Computed values

According to MACE-MPA-0 (machine-learned potential), FeCo2MnNi4 in P-4m2 has an atomic volume of 11.3 Å³/atom.
According to PBEsol, alpha-Si3N4 in P31c (-0.75% equibiaxial strain in (0001)) has an atomic volume of 10.4 Å³/atom. Experiment gives unstrained Si3N4 (P31c) a volume of 10.49 Å³/atom (diffraction).
According to r2SCAN, CuRh2Se4 in Fd-3m (-0.8% biaxial strain in the (001) plane) has an atomic volume of 19.4 Å³/atom.
At the PET-MAD-S 1.6 (machine-learned potential) level, MgLa2BiO6 in R-3 (at p = 4 GPa) shows an atomic volume of 13.5 Å³/atom.
At the PBE+U level, Sm3NiCrO8 in P-1 shows an atomic volume of 13.1 Å³/atom.
At the rigid-ion Morse (force field) level, SnGe2O6 in C222 (at p = 5 GPa) (remark: doubtful: it relaxed to a cell whose proportions differ from the given one's by over 8%) shows an atomic volume of 18.3 Å³/atom.
According to PET-OMat-S (machine-learned potential), PdSi in Fm-3m (at 1.5 GPa) has an atomic volume of 15.9 Å³/atom. In the lab, PdSi (Pnma) at ambient pressure shows a volume of 14.51 Å³/atom (diffraction).
At the PBE level, TiO2 in P6_222 shows an atomic volume of 20.0 Å³/atom. Experimentally, TiO2 (P42/mnm) has a volume of 10.41 Å³/atom (diffraction).